| Crystal | Space group | expt. | Method | Remark | Enthalpy of formation [eV per atom] |
|---|---|---|---|---|---|
| CsScF4 | No. 119 | - | PBEsol | - | -3.46 |
| KLiSb2F12 | R-3m | - | PBEsol | - | -2.56 |
| Rb2LiInCl6 | P4/mmm | - | PW91 | doubtful: it includes the strain energy of another functional's geometry | -1.61 |
| BiGaSe2Te | No. 160 | - | r2SCAN+rVV10 | doubtful: it includes the strain energy of another functional's geometry | -0.36 |
| In3Al3P2Sb4 | P3m1 | - | PBEsol | - | -0.14 |
| V5BGe3 | P63/mcm | - | PBE | - | -0.46 |
| TiMo2Si6 | No. 21 | - | r2SCAN | doubtful: it includes the strain energy of another functional's geometry | -0.46 |
| Ge3Si | No. 160 | - | revTPSS | doubtful: it includes the strain energy of another functional's geometry | 0.00 |
| Ti3SiGe4 | No. 156 | - | optB88-vdW | doubtful: it includes the strain energy of another functional's geometry | 0.38 |
| Ba2SrPb3O9 | No. 6 | - | MACE-MPA-0 (machine-learned potential) | - | -1.81 |
| TiSiC2 | No. 156 | - | r2SCAN | doubtful: it includes the strain energy of another functional's geometry | -0.29 |
| ZrFe2C | No. 225 | - | MACE-MPA-0 (machine-learned potential) | - | 0.84 |
| Mg2SbTe2 | No. 194 | - | PBE+D3(BJ) | - | -0.28 |
| Hf2SnTiO8 | I-42m | - | LDA | doubtful: it includes the strain energy of another functional's geometry | -3.21 |
| VNbO4 | No. 115 | - | PBE | - | -2.38 |
| SrPbSn2O6 | No. 121 | - | SCAN | doubtful: it includes the strain energy of another functional's geometry | -2.02 |
| Co2Pd | P-6m2 | - | SevenNet-l3i5 (machine-learned potential) | - | 0.05 |
| TiSnS2Se2 | Pm | - | MACE-MPA-0 (machine-learned potential) | doubtful: it includes the strain energy of another functional's geometry | -0.72 |
| Li3AuCl4 | No. 139 | - | PBEsol | doubtful: it includes the strain energy of another functional's geometry | -1.35 |
| WTiN | No. 31 | - | LDA | doubtful: it includes the strain energy of another functional's geometry | -1.27 |
| FeCoPdAu | No. 47 | - | SevenNet-0 (machine-learned potential) | - | 0.08 |
| Ga4TeSeS2 | No. 6 | - | PET-OMat-S (machine-learned potential) | - | -0.46 |
| ZrTiO4 | No. 216 | ZrTiO4 (alloy, Pbcn): formation enthalpy = -2024 kJ/mol (298 K, oxide-melt solution calorimetry) | MACE-MPA-0 (machine-learned potential) | - | -3.19 |
| TiHf2ZrSi4 | Pmmm | - | PBEsol | - | -0.56 |